Calculated properties

compound & symmetry & case & functional & remark & calculated bandgap energy [eV] & experiment \\
\hline
GeO2 & I41/amd, tetragonal & - & GW (G0W0@PBE) & - & 5.00 & GeO2 (rutile, P42/mnm): band gap = 4.6 eV (single crystal, spectroscopic ellipsometry) \\
NbLiO2 & P63/mmc, hexagonal & - & HSEsol & - & 2.39 & - \\
ZrHfN2Cl2 & - & free-standing 2D crystal & HSE06@PBE & - & 3.38 & - \\
TiSSe & - & free-standing 2D crystal, +2.4% in-plane uniaxial strain perpendicular to the shortest lattice vector & GFN1-xTB (tight binding) & - & 0.18 & - \\
NiCoO2 & R-3m, rhombohedral & +2.4% biaxial strain parallel to (11-20), zero out-of-plane strain & PBE & - & 0.00 & - \\
ZnSe & P63mc, hexagonal & with the lattice vectors of ZnS & PBE+D3(BJ) & - & 2.02 & unstrained ZnSe (wurtzite, P63mc): band gap = 2.8 eV \\
GaInAs2 & P3m1, trigonal & - & HSE06 & - & 0.28 & Ga0.5In0.5As (alloy, F-43m): band gap = 0.72 eV (polycrystal, 300 K, direct, n = 5e16 to 2.5e18 cm-3, photoconductivity) \\
perovskite SrTaNO2 & I4/mcm & - & HSE06@PBE & - & 2.25 & optical gap = 2.1 eV (perovskite, powder, from absorption onset wavelength, diffuse reflectance) \\
PdPt3Mo2 & Pmm2, orthorhombic & ε_biax = -1% in the (001) plane & r2SCAN & - & 0.00 & - \\
SnCdCu2Te4 & I-42m, tetragonal & under 1.5 GPa & HSE06 & - & 0.65 & - \\
orthorhombic WP2 & - & [010], [001] shear strain component = +1.2% & PBE & - & 0.00 & unstrained WP2 (Cmc21): band gap = 0 eV (a metal, no gap) \\
Ba2InSbO6 & P4/mmm & - & HSEsol & doubtful: the step to a band edge, which was taken from another method's bands, may not hold here & 1.07 & - \\
PbSbS2Br & C2/m, monoclinic & - & HSE06@PBE & - & 1.87 & - \\
NiRuSi4 & R-3m, rhombohedral & under 6 GPa & r2SCAN & - & 0.00 & - \\
AuLi2KO2 & P1, triclinic & - & PBE & - & 2.29 & - \\
AlGaIn2Sc4N8 & Cm, monoclinic & +4.5% [010] uniaxial strain & LDA & - & 0.89 & - \\